Calculated properties

| crystal | symmetry | case | theory | atomic volume [A^3/atom] | experiment |
|---|---|---|---|---|---|
| VHf<sub>2</sub>NbC<sub>4</sub> | Pmmm, #47 | - | PBEsol | 11 | - |
| Mg<sub>4</sub>TaNbN<sub>6</sub> | C2, #5 | - | LDA | 12 | - |
| dhcp palladium | - | -1.6% uniaxial deformation along [11-20] | GFN1-xTB (tight binding) | 16 | unstrained Pd (Fm-3m): volume = 14.75 Å³/atom (diffraction) |
| RuTiAl | I4mm, #107 | - | SevenNet-l3i5 (machine-learned potential) | 15 | - |
| strontium orthogermanate (Sr<sub>2</sub>GeO<sub>4</sub>) | P2<sub>1</sub>/m, #11 | at 4 gigapascals | rigid-ion Morse (force field) | 15 | - |
| Hf2WTiSi4 | Pmm2 | - | BEEF-vdW | 16 | - |
| MoNbRuCu | P2/m, #10 | - | MACE-MPA-0 (machine-learned potential) | 15 | - |
| Hf2CSb | R-3m | - | LDA | 17 | - |
| BaW2Se6 | C2/m | - | HISS+SOC | 28 | - |
| NaGeP | P3m1, #156 | - | PBEsol | 21 | - |
| elemental nitrogen (N) | C2/c, #15 | at 2 gigapascals | SevenNet-0+D3(BJ) (machine-learned potential) | 16 | - |
| Cu3Zn2Al | Cmmm | - | HSE03 | 13 | - |